compound & symmetry & functional & remark & average volume per atom [Å3/atom] & measured \\
\hline
CuCo$_4$Ti & F$\bar{4}$3m & mBEEF & doubtful & 11.9 & - \\
BiTaO4 & C2/m & rev-vdW-DF2 & - & 14.4 & BiTaO4 (Pnna): volume 13.72 Å³/atom (diffraction) \\
AlFe$_4$ & I4/m & DFT-r2SCAN & - & 12.3 & - \\
C$_3$H$_{12}$GaN & R3m & SevenNet-0+D3(BJ) (machine-learned potential) & - & 9.2 & volume 9.78 Å³/atom (150 K, diffraction) \\